| Compound | Space group | System | Theory | Result | experiment |
|---|---|---|---|---|---|
| cubic AlN | F-43m | uniaxial [001] strain of +1.5% | MS-B86bl | volume 10.7 Å3/atom | unstrained AlN (P63mc): volume = 10.43 Å³/atom (diffraction) |
| Rb2SCl6 | Fm-3m | - | r2SCAN+D4 | volume 26.7 Å3/atom | - |
| Mo2GeSi3 | Cm | - | r2SCAN+SOC | calculated band gap 0.00 eV | - |
| AuBaO2 | C2/m | - | DFT-PBEsol | volume 17.6 Å3/atom | - |
| Ir2FeTa | I-4m2 | cell parameters taken from CrFeIr2 | DFT-r2SCAN | mean NN distance 2.613 Å; mean distance d_avg of the 12 nearest atoms from the Ta site 2.667 Å | - |
| Sc2C | Fd-3m | - | DFT-r2SCAN | volume 17.8 Å3/atom | - |
| BiSc2SbSe4Te2 | Cm | - | HSE06+D3(BJ) | electron effective mass 0.85 m₀ | - |
| Cd2MgZnS2Se2 | Pm | - | DFT-r2SCAN | harmonic mean of the directional hole effective masses 0.409 m₀; largest normal-mode wavenumber at the simulation cell's Brillouin-zone center 332.5 cm⁻¹; ΔE_mix vs. Pm CdZnSSe and Pm CdMgSSe -10.30 meV/atom | - |
| Lu2N | R-3m | - | DFT-r2SCAN | ΔEf -1.28 eV per atom | - |
| Ta2Ti3CN4 | P3m1 | - | DFT-PBEsol | bulk modulus B 292 GPa | - |
| Sn6Si3Ge | R3m | at 6 GPa | DFT-PBEsol | volume 26.3 Å3/atom | - |
| RuB | P63/mmc | - | PET-OMat-S (machine-learned potential) | energy relative to the P-6m2 phase 89.79 meV/atom | - |